At the HSE06 level, rhombohedral holmium cesium selenide (HoCsSe<sub>2</sub>) [R-3m] shows a magnetic moment of 1.00 μB per atom.
At the HSE06 level, triclinic CsAuS<sub>2</sub>O<sub>8</sub> [P-1] (using the RbAuS<sub>2</sub>O<sub>8</sub> cell parameters) shows a calculated band gap of 3.59 eV.
According to PET-OMat-S (machine-learned potential), tetragonal NaCoC<sub>4</sub>O<sub>4</sub> [I-4m2] has a volume of 15.9 Å³ per atom. When NaCoC4O4 (Pbcm) is measured, the volume is 17.49 Å³/atom (diffraction).
According to OFR2, rhombohedral Ca<sub>4</sub>CdSn<sub>2</sub> intermetallic [R-3m] (at p = 8 GPa) has a calculated band gap of 0.00 eV.
According to HSE06, MnEu2H6 [P-3m1, #164] (remark: doubtful: it includes the strain energy of another functional's geometry) has a formation energy of -0.35 eV per atom.
According to SCAN, cubic ruthenium rhodium phosphide (RuRhP) [F-43m] (remark: doubtful: it includes the strain energy of another functional's geometry) has a formation energy of -0.59 eV per atom.
At the r2SCAN level, rhombohedral potassium indium fluoride (KInF<sub>3</sub>) [R3] (remark: doubtful) shows a hole mass (harmonic mean over directions) of 2.197 m_e.
At the PBEsol+DMFT level, tetragonal CrCo<sub>7</sub> intermetallic [P4/mmm] shows a largest lasting moment of a d shell in the paramagnet of 0.894 μB, a largest instantaneous moment of a d shell of 2.109 μB and a mass enhancement of the quasiparticles of 1.885.